DFT-HSE06 gives Ag16Hg7TiSi8O32 [P1] a calculated band gap of 1.5 eV.

DFT-HSE06 predicts that alpha-zinc aluminum sulfide has a calculated band gap of 3.4 eV. Measurements on it find a band gap of 3.5 eV (single crystal, 300 K, optical absorption edge).

r2SCAN+rVV10 predicts that the indium gallium aluminum oxide InGa$_{2}$AlO$_{6}$ [C2/c, monoclinic] has a calculated band gap of 2.7 eV.

DFT-HSE06 gives CuGeAsS [Pmn2$_{1}$, orthorhombic] a calculated band gap of 0.4 eV.

r2SCAN+rVV10 gives the Ta-Co compound Ta$_{4}$Co$_{3}$ [P6/mmm, hexagonal] a calculated band gap of 0.0 eV.

DFT-r2SCAN gives YRh2Ge2 [I4/mmm] a calculated band gap of 0.0 eV.

r2SCAN+rVV10 predicts that the hafnium iron silicide Hf$_{3}$Fe$_{2}$Si$_{3}$ [Cmcm, orthorhombic] has a calculated band gap of 0.0 eV.

DFT-HSE06 gives the titanium tungsten oxide TiW$_{2}$O$_{8}$ [P2/c, monoclinic] a calculated band gap of 3.7 eV.